First-principles data

Calculations on V5Ni (P63/mmc, No. 194) with MACE-MPA-0 (machine-learned potential) (remark: without LO-TO splitting) yield a highest zone-center phonon of 261 cm⁻¹. With r²SCAN, we obtain for Mg4LaIn3 (P4/mmm, No. 123) a density of 4.577 g/cm³, a mean distance to the nearest neighbour of 2.938 Å, a lattice constant a of 4.715 Å, a lattice constant c of 9.474 Å and a mean distance from the In site to its first shell of neighbours of 2.859 Å. Calculations on Pb6Mg4Se4TeS5 (Pm, No. 6) with PET-MAD-S 1.6 (machine-learned potential) yield a formation energy of -0.95 eV per atom. With rVV10, we obtain for CF2OS (P21/c) a formation energy of -1.14 eV per atom. With r²SCAN, we obtain for AgGaTe2 (I-42d) a density of 5.862 g/cm³, a mean distance to the nearest neighbour of 2.678 Å, a lattice constant a of 6.356 Å, a lattice constant c of 12.14 Å and a mean distance from the Te site to its 4 nearest neighbours of 2.713 Å. Measurements on it find a density of 6.05 g/cm³ (chalcopyrite, X-ray) and a = 6.29 Å (chalcopyrite, X-ray diffraction). With r2SCAN+rVV10, we obtain for silver(I) dicyanamide (AgC2N3) (Pnma, No. 62) (+2.4% (100) biaxial strain, out-of-plane dimension fixed) a computed smallest direct gap of 4.019 eV. With r²SCAN, we obtain for cinnabar cadmium(II) telluride (P3121, No. 152) a computed band gap of 0.61 eV. In the lab, CdTe (phase not stated) shows a band gap of 1.5 eV (bulk crystal). With GGA-PBEsol, we obtain for dizinc titanate (Zn2TiO4) (I4/mmm, No. 139) a volume of 11.0 Å³ per atom. In experiments on Zn2TiO4 (P4322), the volume is 10.81 Å³/atom (diffraction). Calculations on MnPdSb4 (P2/m, No. 10) (90° spiral magnetic order) with GGA-PBEsol yield a lattice constant a of 5.807 Å, a lattice constant b of 3.345 Å, a lattice constant c of 6.620 Å, a density of 8.375 g/cm³ and a mean distance to the nearest neighbour of 2.579 Å. With M06-SX, we obtain for beryllium telluride (BeTe) (P-3m1, No. 164) (remark: doubtful) an electron effective mass of 0.39 electron masses. With MN12-SX, we obtain for C2H10N2OSe3W (P21/c, No. 14) a computed band gap of 2.87 eV. Calculations on CH2ClI (Pna21) (at 4 GPa) with DD-RSH-CAM yield a computed smallest direct gap of 4.999 eV. With vdW-DF2, we obtain for InMn2Rh3 (P4/mmm, No. 123) a magnetic moment of 1.43 μB per atom. Calculations on HfZrV4 (Cm, No. 8) with PET-OMAD-S (machine-learned potential) yield a bulk modulus of 132 GPa. Calculations on Y3Sc3Al2N8 (R3m) (-0.75% uniaxial strain along [1-100]) with HSE yield a computed smallest direct gap of 1.822 eV, an energy relative to the unstrained cell of 0.603 meV/atom and a uniaxial stress, positive in tension of -2.222 GPa. Calculations on CsCd4Bi3 (P4/mmm, No. 123) (uniaxial strain ∥ [110]: +2.4%, transverse dimensions constant) with r²SCAN yield a mean distance to the nearest neighbour of 3.133 Å, a shortest distance from Cd to its first shell of neighbours of 2.976 Å and a longest distance from Cd to its first shell of neighbours of 3.831 Å. Calculations on CrB-type manganese monoboride ((010) in-plane biaxial strain of -1.6%) with r²SCAN yield a density of states within about 0.2 eV of the Fermi level of 0.314 states/eV per atom, a mean Fermi velocity of 3.658 10⁵ m/s, a spin polarisation near the Fermi level of 6.70 % and a largest spin moment on one atom of 2.156 μB. Calculations on Fe3GaC2 (P63/mmc, No. 194) with GGA-PBEsol (remark: doubtful: two programs disagree under PBEsol) yield a formation energy of 0.03 eV per atom. Calculations on Li2BaSiO4 (I-42m) (-2% biaxial strain in the (100) plane) with r2SCAN+rVV10 yield a volume of 12.0 Å³ per atom. In experiments on unstrained Li2BaSiO4 (P63cm), the volume is 12.55 Å³/atom (298 K, diffraction). Calculations on Ti4AlC2S (P-6m2) with GGA-PBEsol yield a volume of 12.9 Å³ per atom. Calculations on Cs2TaOI5 (I4mm, No. 107) with GGA-PBEsol yield a volume of 40.6 Å³ per atom. Calculations on seifertite (silicon(IV) oxide) with DD-RSH-CAM yield a computed band gap of 10.07 eV. Experimentally, SiO2 (amorphous, fused silica) has a band gap of 8.9 eV. With HSE, we obtain for Ag5PO4F2 (Amm2, No. 38) (+3% [100] uniaxial strain) a volume of 14.6 Å³ per atom. Calculations on Fe5Co2 (C2/m, No. 12) with mBEEF (remark: doubtful: it includes the strain energy of another functional's geometry) yield a formation energy of -0.14 eV per atom.